Calculated properties

B2 zirconium cobalt / DFT (PBEsol) / spin magnetic moment μS on the zirconium atom 0.02 Bohr magnetons / spin magnetic moment μS on the cobalt atom 0.30 Bohr magnetons
cubic BaF2 (space group Fm-3m), on the r2SCAN structure / AFQMC, under hydrostatic pressure (remark: in a supercell of 6 atoms, carried to the infinite crystal by the RPA) / incompressibility 60 GPa; vs observed: bulk modulus = 55.52 GPa (fluorite, single crystal, 295 K, adiabatic, from single-crystal constants, ultrasonic pulse)
rock-salt rubidium iodide (space group Fm-3m) / PBE0 / computed minimum direct band gap 5.49 eV; vs observed: band gap = 6.1 eV (rocksalt)
orthorhombic yttrium barium copper oxide / BEEF-vdW (remark: without LO-TO splitting) / top zone-centre optical mode 542 1/cm
NaCaB5O6(OH)6·5H2O (space group P-1) / vdW-DF3-opt2 / incompressibility 43 GPa
Ba5In4Te4S7 (space group Imm2), on the r2SCAN+rVV10 structure / LAK / computed minimum direct band gap 2.00 eV; vs observed: band gap = 2.13 eV (optical absorption edge)
spinel CdCr2Se4 (space group Fd-3m) / BLYP / unit cell dimension a 11.071 Å; vs observed: a = 10.74 Å (cubic spinel, 300 K, X-ray diffraction)
PrPt (space group Pnma) / BLYP / volume 26.4 Å³/atom
double perovskite barium zinc tungstate / r2SCAN meta-GGA / ε∞ 4.53
marcasite-type OsP2 (space group Pnnm) / r2SCAN meta-GGA / cohesive energy 5.55 eV/atom
PbFCl-type bismuth oxybromide / r2SCAN0 / computed minimum direct band gap 4.44 eV; vs observed: smallest direct gap = 3.0 eV (293 K, optical absorption)
PtTe (space group R-3m) / RPBE / unit cell dimension a 4.041 Å / lattice constant c 21.404 Å; vs observed: a = 3.953, c = 19.794 Å (single crystal, 200 K, single-crystal X-ray diffraction)
chalcopyrite copper aluminum diselenide / r2SCAN+D3 / formation enthalpy -0.73 eV/atom
wolframite-type manganese tungstate / DFT (PBE) / total (electronic + ionic) dielectric constant 20.6; vs observed: static permittivity = 16.5 (298 K, eps33 component, 5-500 kHz)
3C-SiC (space group F-43m) / HSE06+D3 / formation enthalpy -0.35 eV/atom; vs observed: formation enthalpy = -65.3 kJ/mol (cubic, beta, 298.15 K)
tetragonal potassium borohydride / PBE+D3 / formation enthalpy -0.43 eV/atom; vs observed: KBH4 (Fm-3m): formation enthalpy = -227.4 kJ/mol, or -0.3928 eV/atom (298 K)
SnGeS3 (space group P21/c) / HSE06, corrected for spin-orbit coupling / formation enthalpy -0.42 eV/atom
zircon-type cerium vanadate / PBE+U / formation enthalpy -3.13 eV/atom
brucite magnesium hydroxide (space group P-3m1) / B3LYP / computed energy gap 6.24 eV
SiS2-type beryllium bromide / DFT (PBEsol) / unit cell dimension a 5.865 Å / length of lattice vector b 10.820 Å / lattice constant c 5.518 Å; vs observed: a = 5.569, b = 10.405, c = 5.543 Å (diffraction, on the paper's own axes)
NaB15 (space group Imma) / HSEsol / unit cell dimension a 5.809 Å / length of lattice vector b 10.223 Å / lattice constant c 8.355 Å; vs observed: a = 5.847, b = 10.298, c = 8.415 Å (diffraction, on the paper's own axes)
HoMnO3 (space group P63cm) / HSEsol / polycrystalline shear modulus G 84.7 GPa / Young's modulus (isotropic average) 220 GPa / isotropic Poisson's ratio 0.302 / second-order elastic constant C11 253 GPa / second-order elastic constant C12 127 GPa / second-order elastic constant C13 143 GPa
CsCl-type YMg / B3LYP / unit cell dimension a 3.825 Å; vs observed: a = 3.81 Å (diffraction)
orthorhombic perovskite scandium aluminate / LAK / second-order elastic constant C33 416 GPa / second-order elastic constant C44 130 GPa / second-order elastic constant C66 167 GPa
magnesium indium sulfide (MgIn2S4) (space group Imma) / vdW-DF-cx (remark: in the model cell's axes, which needn't be the real crystal's) / second-order elastic constant C11 120 GPa / second-order elastic constant C12 37.1 GPa / second-order elastic constant C13 62.3 GPa / second-order elastic constant C33 88.4 GPa / second-order elastic constant C44 37.7 GPa / second-order elastic constant C66 13.2 GPa
defect chalcopyrite zinc thiogallate (space group I-4) / SCAN / formation enthalpy -0.85 eV/atom
rutile-type ruthenium dioxide / MS2 / unit cell dimension a 4.475 Å / lattice constant c 3.115 Å; vs observed: a = 4.492, c = 3.106 Å (rutile, 295 K)
tetratitanium heptoxide (Ti4O7) (space group P-1) / rev-vdW-DF2 / formation enthalpy -3.17 eV/atom; vs observed: formation enthalpy = -3389.6 kJ/mol, or -3.1937 eV/atom (298 K)
KFeO2 (space group Pbca) / AM05 / computed energy gap 1.57 eV
strontium azide (Sr(N3)2) (space group Fddd) / r2SCAN meta-GGA / total (electronic + ionic) dielectric constant 6.1; vs observed: static permittivity = 8.3
BaHgSe2 (space group Pmc21) / HSE06 hybrid DFT / volume 31.8 Å³/atom; vs observed: volume = 30.76 Å³/atom (153 K, diffraction)
germanium-I / PET-OMAD, Reuss's bound at 300 K, on a structure that the potential relaxed and DFT didn't / incompressibility 61 GPa; vs observed: bulk modulus = 76 GPa (diamond)